First-principles data

Task: estimate the HSE06@PBE result for Rb6ClBr5 (C2/m) (+0.5% biaxial strain in the (100) plane).
Answer: calculated energy gap 5.25 eV

Q: What does GW (G0W0@PBEsol) give for AlB<sub>3</sub>P<sub>4</sub> (P-43m) (uniaxial [111] strain of +1.5%, laterally clamped)?
A: The calculated energy gap is 1.46 eV.

Q: What does HSE06@PBE give for 2H-WSe2 (P63/mmc) (-2.25% biaxial strain in the (0001) plane)?
A: The calculated energy gap is 1.31 eV.
Experimentally, unstrained WSe2 (2H, P63/mmc) has a band gap of 1.2 eV.

Q: What does PBE give for PtRh2Ni3Al6 (Pmm2) (+3% biaxial strain in the (100) plane)?
A: The calculated energy gap is 0.00 eV.

Task: estimate the GW (G0W0@PBE) result for HfZrO<sub>4</sub> (Pc).
Answer: calculated energy gap 5.58 eV

Q: What does HSE06 give for SnGeSSe<sub>3</sub> (P3m1)?
A: The calculated energy gap is 0.65 eV.

Q: What does GW (G0W0@PBEsol) give for Al2PAs (R3m) (+3% biaxial strain in the (0001) plane)?
A: The calculated energy gap is 1.92 eV.

Q: What does HSE06@PBE give for Pb<sub>2</sub>SbNbO<sub>6</sub> (Amm2)?
A: The calculated energy gap is 2.97 eV.

Q: What does PBE give for PtCu (Cmmm) (in the NiCu lattice)?
A: The calculated energy gap is 0.00 eV.

Q: What does GW (G0W0@PBEsol) give for beta-cristobalite SiO<sub>2</sub> (Fd-3m)?
A: The calculated energy gap is 8.62 eV.
In the lab, SiO2 (phase not stated) shows a band gap of 8.8 eV.

Task: estimate the PBE result for SiCO4 (P4/nbm).
Answer: calculated energy gap 1.01 eV

Task: estimate the mBJ result for rhombohedral perovskite KNbO<sub>3</sub>.
Answer: calculated energy gap 2.93 eV